Calculated properties

DD-r2SCANH with spin-orbit coupling predicts that SrS₂ in I4/mcm has a theoretical energy gap of 2.95 eV. Experiment gives SrS2 (C2/c) a band gap of 2.47 eV (nanostructure, diffuse reflectance).
r2SCAN with independent particles and HSE06's gap, where absorption reaches 1 per μm gives Al₂SnO₄ in Ama2 (gap: HSE06, wavelength: 589, thickness: 500) (remark: by direct transitions alone, 0.05 eV above the indirect gap) an absorption onset (α = 1 μm⁻¹) of 4.73 eV.
r2SCAN+rVV10 predicts that the (021) facet of Rb₄PbP₂Se₈ in Ibam has a surface energy σ of 0.30 J/m^2.
DFT (r2SCAN) gives the (101̄4) facet of KLuO₂ in R3̄m a surface energy σ of 0.70 J/m^2.
r2SCANh, of the electrons alone, at long wavelengths predicts that CsK(ClO₄)₂ in P2₁/m has a Δn of 0.015 and a n of 1.464.
DFT (r2SCAN) predicts that Mn₃Co₈Si₅ in Pm3̄m has an average volume per atom of 10.8 Å³ per atom.
DFT (r2SCAN) gives TiRu₃O₈ in Immm a formation energy from the elements of -1.68 eV per atom.
DFT (PBEsol) predicts that Sc₂GaAs in Cmcm has a resistivity ρ at 300 K of 38.0 uOhm cm.
DFT (r2SCAN) gives Ra₃Ru₂O₉ in R3̄c a net spin moment of 0.29 μB per atom.
DFT (r2SCAN) gives the (001) facet of Hf₂Pd in I4/mmm a work function of 4.37 eV.
an optimally tuned hybrid predicts that RbEr₂CuS₄ in Cmcm (remark: 4f levels left out) has a theoretical energy gap of 2.63 eV.
r2SCAN+rVV10 predicts that Ba₄Ag₄Si₂Te₉ in Pbam has a K_0 of 39 GPa.